L11 NiCu (R-3m) / WC / average Fermi velocity 3.620 10⁵ m/s
GeO₂ (C2/c), (001) plane strained biaxially by +1% / HSE06@PBE / calculated smallest direct gap 5.496 eV; vs measured: unstrained GeO2 (rutile, P42/mnm): band gap = 4.68 eV
2H-SiC (P6₃mc), (0001) plane strained biaxially by +1.5% / DFT (r2SCAN) / lattice strain Δd/d0 of the (0001) planes -0.246 %
ScTiBiAlO6 (R3), +1.6% biaxial strain in the (0001) plane / DFT (PBEsol) / density of states N(E) averaged over approximately EF ± 0.2 eV 0.265 states/eV per atom / spin polarization near the Fermi level 10.26 % / maximum spin magnetic moment on a single atom 0.192 Bohr magnetons / strain energy per atom 5.479 meV per atom / mean in-plane normal stress in the tension-positive convention 5.118 GPa
Nb₄CN₃ (Pmm2), external pressure of 3 GPa / DFT (PBEsol) / density of states N(E) averaged over approximately EF ± 0.2 eV 0.386 states/eV per atom
Sr₂ZrRuO₆ (C2/m) / DFT (PBE) / lattice constant a 9.898 Å / b 5.719 Å / unit cell dimension c 5.760 Å / ρ 5.792 g/cm³ / mean nearest-neighbor separation 2.125 Å / β angle of the conventional unit cell 125.4 deg
SnSiC₂ (P6₃mc) / DFT (PBE) / conduction-band effective mass 0.32 m_0
SnGe (P6₃/mmc) / GFN1-xTB (tight binding) (remark: doubtful: it relaxed to a cell whose proportions differ from the given one's by over 8%) / volume 21 Å³ per atom
orthorhombic LaScO₃, (001) plane strained biaxially by -2.4% / DFT (PBE) / volume 13 Å³ per atom; vs measured: unstrained LaScO3 (Pnma): volume = 13.31 Å³/atom (diffraction)
Ba₃SnI₈ (P3m1) / DFT (r2SCAN) / hole eff. mass (directional harmonic avg.) 1.931 m_0
TiTa2Nb2N5 (C2/m) / SevenNet-l3i5 (machine-learned potential) / ΔHf -1.1 eV per atom
double perovskite MgLa₂TiO₆, +0.8% strain applied along the [100] axis / CHGNet 0.3.0 (machine-learned potential) / volume 13 Å³ per atom; vs measured: unstrained MgLa2TiO6 (P21/c): volume = 12.10 Å³/atom (diffraction)
w-BN, -2.4% strain applied along the [1-100] axis / DFT (PBE) / hole eff. mass (directional harmonic avg.) 0.685 m_0 / strain energy per atom 10.31 meV per atom / uniaxial stress σ (positive in tension) -22.93 GPa
CuRh₂N₂Cl₂ (R3m), under biaxial strain of +2.25% in the (11-20) plane, other dimensions fixed / DFT (PBEsol) / density of states N(E) averaged over approximately EF ± 0.4 eV 0.452 states/eV per atom / strain energy per atom 11.32 meV per atom / mean in-plane normal stress in the tension-positive convention 5.548 GPa
PtSe2, sheet, +0.75% biaxial strain in its plane / PBEsol+SOC / IP 5.6 eV
PbRuO₃ (Pm-3m) / DFT (PBEsol) / lowest optical-branch frequency at the BZ center (negative for an imaginary mode) -84.68 cm⁻¹